Benchmark for C10H8CoN2S2 (C2/c)

Volume. Calculations give 11.8 Å³/atom with r2SCAN+rVV10. In the lab it is 13.15 Å³/atom (298 K, diffraction).